Calculated properties

We ran MS2 on hexagonal indium(III) nitride in #187 and found that its density of states within about 0.2 eV of the Fermi level is 0.114 states/eV per atom.
We ran LDA on tetragonal FeCo4 intermetallic in #139 and found that its density of states within about 0.2 eV of the Fermi level is 1.100 states/eV per atom, its spin polarisation near the Fermi level is -43.96 % and its largest spin moment on one atom is 2.429 μB.
When orthorhombic ordered W0.5Mo0.5N in #44 (under uniaxial strain of -1% in the [100] direction) is calculated with r2SCAN, the density of states within about 0.2 eV of the Fermi level is 0.507 states/eV per atom, the mean Fermi velocity is 6.046 10⁵ m/s, the energy relative to the unstrained cell is 1.930 meV/atom and the uniaxial stress, positive in tension is -5.761 GPa.
When rhombohedral manganese tin selenide MnSnSe3 in #146 is calculated with PBEsol, the density of states within about 0.2 eV of the Fermi level is 0.409 states/eV per atom, the spin polarisation near the Fermi level is 10.43 % and the largest spin moment on one atom is 3.878 μB.
We ran PBE+D3(BJ) on InGa2AlSe6 in R3 (+2.4% biaxial strain in the (0001) plane) (remark: doubtful) and found that its density of states within about 0.2 eV of the Fermi level is 0.018 states/eV per atom.
We ran r2SCAN+rVV10 on ScAg2 in I4/mmm and found that its density of states within about 0.2 eV of the Fermi level is 0.382 states/eV per atom.
When rhombohedral niobium tungsten carbide NbWC2 in #166 is calculated with LAK, the density of states within about 0.2 eV of the Fermi level is 0.393 states/eV per atom and the mean Fermi velocity is 7.416 10⁵ m/s.
When monoclinic ZrSnS2Se2 in #10 (biaxially strained by +1.5% in the (100) plane) is calculated with optB88-vdW (remark: doubtful: the average over energy may be far from the value at the Fermi level itself, and can even change the other way), the density of states within about 0.2 eV of the Fermi level is 0.209 states/eV per atom.
We ran PBE on CrTaS4 in P-6m2 (+1.5% biaxial strain in the (0001) plane) and found that its density of states within about 0.2 eV of the Fermi level is 0.451 states/eV per atom.
We ran PBE on NbRuCo in Imma (+2% biaxial strain in the (100) plane) and found that its density of states within about 0.2 eV of the Fermi level is 1.418 states/eV per atom.
When orthorhombic Hf2Mo2CN in #65 is calculated with PBE, the density of states within about 0.2 eV of the Fermi level is 0.595 states/eV per atom.
When NiAs-type chromium monotelluride (under uniaxial strain of -1% in the [11-20] direction) is calculated with SCAN, the density of states within about 0.2 eV of the Fermi level is 0.348 states/eV per atom, the mean Fermi velocity is 4.563 10⁵ m/s, the spin polarisation near the Fermi level is 99.99 % and the largest spin moment on one atom is 3.987 μB. Experiment gives unstrained CrTe (NiAs type, P63/mmc) an ordered moment of 2.45 μB (for Cr).
When rock-salt HfN in Fm-3m is calculated with PBE, the density of states within about 0.2 eV of the Fermi level is 0.312 states/eV per atom, the mean Fermi velocity is 10.64 10⁵ m/s, the shear modulus (Hill average) is 156.1 GPa, the Young's modulus (Hill average) is 392.0 GPa, the elastic constant C11 is 577.3 GPa and the elastic constant C12 is 112.7 GPa. When it is measured, the shear modulus is 174 GPa (rock salt), the Young's modulus is 420 GPa (ceramic, 298 K, 5% porosity), the C11 is 679 GPa (295 K, neutron scattering) and the C12 is 119 GPa (rock salt).
When tetragonal titanium telluride Ti5Te4 in #87 (at 8 GPa) is calculated with r2SCAN+rVV10, the density of states within about 0.2 eV of the Fermi level is 0.627 states/eV per atom.
When trigonal zirconium tantalum nitride Zr2TaN3 in #164 is calculated with WC, the density of states within about 0.2 eV of the Fermi level is 0.358 states/eV per atom.
When a 2D form of zirconium titanium tin telluride ZrTiSnTe6 is calculated with LDA, the density of states within about 0.2 eV of the Fermi level is 0.405 states/eV per atom.
We ran LDA on trigonal TaMoSe3Te in #156 (under uniaxial strain of -1.5% in the [1-100] direction) and found that its density of states within about 0.2 eV of the Fermi level is 0.622 states/eV per atom.
We ran LAK on hexagonal SbAgSn2Al2 in #187 (at 6 GPa) (remark: doubtful) and found that its density of states within about 0.2 eV of the Fermi level is 0.337 states/eV per atom.
We ran optB88-vdW on orthorhombic Cu6SnGa intermetallic in #25 and found that its density of states within about 0.2 eV of the Fermi level is 0.294 states/eV per atom.
We ran PBEsol on orthorhombic Fe5Pt3 intermetallic in #65 and found that its density of states within about 0.2 eV of the Fermi level is 0.891 states/eV per atom, its spin polarisation near the Fermi level is -55.06 % and its largest spin moment on one atom is 2.974 μB.
We ran r2SCAN on orthorhombic LaAg2 intermetallic in #74 (biaxially strained by +2% in the (010) plane) and found that its density of states within about 0.2 eV of the Fermi level is 0.844 states/eV per atom, its energy relative to the unstrained cell is 6.158 meV/atom and its mean in-plane stress, positive in tension is 1.931 GPa.
When orthorhombic hafnium niobium nitride HfNbN2 in #59 is calculated with PBEsol, the density of states within about 0.2 eV of the Fermi level is 0.301 states/eV per atom.
When monoclinic NbWMo2 intermetallic in #10 (biaxially strained by +2% in the (001) plane) is calculated with revTPSS, the density of states within about 0.2 eV of the Fermi level is 0.467 states/eV per atom, the mean Fermi velocity is 7.115 10⁵ m/s, the energy relative to the unstrained cell is 16.01 meV/atom and the mean in-plane stress, positive in tension is 8.035 GPa.
We ran PBE on tetragonal TiCo2Al intermetallic in #123 and found that its density of states within about 0.2 eV of the Fermi level is 0.559 states/eV per atom, its mean Fermi velocity is 2.986 10⁵ m/s, its spin polarisation near the Fermi level is 34.32 % and its largest spin moment on one atom is 0.489 μB. In the lab, TiCo2Al (Fm-3m) shows an ordered moment of 0.35 μB (for Co).